First-principles data

With PBE0@PBE, we obtain for orthorhombic GaAlBP3 (space group C2221) (shear strain of +3% between the [010] and [001] directions) a calculated energy band gap of 2.46 eV.
Calculations on orthorhombic BiSeCl (space group Pnma) (shear strain of +3.38% between the [010] and [001] directions) with LDA yield a calculated energy band gap of 1.45 eV.
With rev-vdW-DF2, we obtain for SrSnO2 (space group P4mm) a calculated energy band gap of 1.09 eV.
With PBE, we obtain for Sc4GaN5 (space group I4/mmm) (on the lattice of Sc4InN5) a calculated energy band gap of 0.26 eV.
With r2SCAN, we obtain for monoclinic ordered Mg0.5CdHg0.5CuO3 (space group Cm) a calculated energy band gap of 0.00 eV.
With PBEsol, we obtain for WTiSi2 (space group Pmc21) (+3% biaxial strain in the (001) plane, other dimensions held) a calculated energy band gap of 0.00 eV.
Calculations on Zn4SSe2Te (space group Cm) with TASK yield a calculated energy band gap of 2.48 eV.
Calculations on ZnO (space group F-43m) (-1.5% biaxial strain in the (111) plane) with PBEsol yield a calculated energy band gap of 0.58 eV. In experiments on unstrained ZnO (zinc blende, F-43m), the band gap is 3.27 eV.
Calculations on LiYTe2 (space group R3m) with HSE06 yield a calculated energy band gap of 2.25 eV.
With HSE06, we obtain for tetragonal ordered MgSn0.5Si0.5As2 (space group I-4) (under biaxial strain of -1% in the (110) plane) a calculated energy band gap of 1.90 eV.
With r2SCAN, we obtain for tetragonal BaPbSn2O6 (space group P4/mmm) a calculated energy band gap of 1.92 eV.
Calculations on LaBiFe2O6 (space group R3) (-1.6% biaxial strain in the (0001) plane) with r2SCAN yield a calculated energy band gap of 0.32 eV. As measured, unstrained LaBiFe2O6 (orthorhombic perovskite, Pnma) has a band gap of 2.17 eV (ceramic, UV-Vis-NIR diffuse reflectance).
With PBE0@PBE, we obtain for monoclinic ordered W0.5Mo0.5O3 (space group P21/m) (under biaxial strain of +3% in the (001) plane) a calculated energy band gap of 3.90 eV.
Calculations on orthorhombic RbVFeO6 (space group Imma) with vdW-DF-C09 yield a calculated energy band gap of 0.00 eV.
Calculations on cubic Cs2LiInCl6 (space group Fm-3m) with GW (G0W0 from PBE) yield a calculated energy band gap of 5.11 eV.
With LDA, we obtain for tetragonal LiGaO2 (space group P4/mmm) (uniaxial strain ∥ [001]: +1.6%, transverse dimensions constant) (remark: doubtful) a calculated energy band gap of 1.14 eV. As measured, unstrained LiGaO2 (Pna21) has a band gap of 5.6 eV (powder, optical band gap).
Calculations on KCdBi (space group P4/nmm) with LDA yield a calculated energy band gap of 0.00 eV.
Calculations on monoclinic ordered Ga0.75Al0.25As0.75Sb0.25 (space group Cm) (+1.6% [001] uniaxial strain) with HSE06@PBE yield a calculated energy band gap of 0.92 eV.
With PBE+U, we obtain for rhombohedral InFeO3 (space group R3c) (ferromagnetic order) a calculated energy band gap of 0.46 eV.
Calculations on ZrPtP2Cl2 (space group P2/m) with r2SCAN yield a calculated energy band gap of 0.00 eV.
Calculations on rhombohedral ordered Ge0.75Si0.25 (space group R3m) with optB86b-vdW yield a calculated energy band gap of 0.28 eV.
With LDA, we obtain for In2Al3As5 (space group R3m) (+2% biaxial strain in the (0001) plane) a calculated energy band gap of 0.47 eV.
Calculations on tetragonal LuNbO4 (space group P-4m2) (pressure: 4 GPa) with PW91 yield a calculated energy band gap of 1.32 eV.
Calculations on rhombohedral ordered GaP0.4As0.4Sb0.2 (space group R3m) (under biaxial strain of -3% in the (0001) plane) with PBE yield a calculated energy band gap of 0.00 eV.